First-principles data

compound  symmetry  case  method  ΔHf [eV atom⁻¹]  experimental value
C15 Co2Ta  Fd-3m, no. 227  -  PBE  -0.2  -
Sr2SbTeI5  C2/m  -  r²SCAN+rVV10  -1.4  -
In4Rh6La  P-6m2, no. 187  -  r²SCAN  -0.3  -
GaInF6  R-3, no. 148  -  r²SCAN+U  -2.9  -
La3SbSe3  C2, no. 5  -  r²SCAN+rVV10  -2.1  -
iron(III) fluoride  Cmcm, no. 63  -  r²SCAN+U  -2.6  FeF3 (trigonal, R-3c): formation enthalpy = -1042 kJ/mol
Cs2MnCrCl6  I4/mmm  -  r²SCAN+rVV10  -1.9  -
Mn2OF2  Cc, no. 9  -  r²SCAN+U  -2.5  -
Pt4IrFe2Mn3  P4/mmm, no. 123  -  PBE  -0.3  -
Al7Zr6B16  P-3m1, no. 164  -  r²SCAN  -0.6  -
VTiSb  P6_3/mmc, no. 194  no spin  r²SCAN  -0.1  -
NiCa6P4  P6_3mc, no. 186  -  r²SCAN  -1.1  -
YRbCl4  P2/c, no. 13  -  r²SCAN0  -2.6  -
CoV3B4  Immm, no. 71  -  PBE  -0.4  -
dimolybdenum nitride  Pnnm, no. 58  -  PBE  -0.3  Mo2N (phase not stated): formation enthalpy = -19.5 kcal/mol (298.15 K, combustion calorimetry)
GaTlCs2F6  P-3m1, no. 164  -  r²SCAN  -2.8  -
CrCoTe  F-43m, no. 216  -  PBEsol  0.1  -
MoAgF4  I4_1md, no. 109  -  r²SCAN+U  -2.2  -
FeNa3O2  Imm2, no. 44  -  r²SCAN  -1.2  -
Be3BN3  P63cm  -  PBE  -0.8  -
Te3O8  C2, no. 5  -  r²SCAN  -0.9  -
LiLa3Se5  P63/mcm  -  r²SCAN  -2.2  -
lithium manganese(III) oxide  Pnma, no. 62  -  r²SCAN+U  -2.2  LiMnO2 (Pmmn): formation enthalpy = -839.4 kJ/mol (powder, 300 K)
Pt5Gd4  P-62m, no. 189  -  PBE  -1.1  -
CdNi2O3  P-3m1  -  r²SCAN+U  -1.2  -
VCoK2O5  P2_1, no. 4  -  r²SCAN+U  -2.0  -
CrSbO4  P21/c  -  r²SCAN+U  -2.0  -
iron(II) oxide  I4/mmm, no. 139  -  r²SCAN+U  -1.4  FeO (wüstite, Fm-3m): formation enthalpy = -272 kJ/mol (298.15 K, actual composition about Fe0.95O)
CuLi2GeO4  I-42m, no. 121  -  r²SCAN  -1.7  -
MoFeO5  Cm, no. 8  -  r²SCAN  -1.6  -
MoVMg2O6  R3, no. 146  -  r²SCAN  -2.6  -
Heusler InCu2Sc  Fm-3m, no. 225  -  r²SCAN  -0.4  -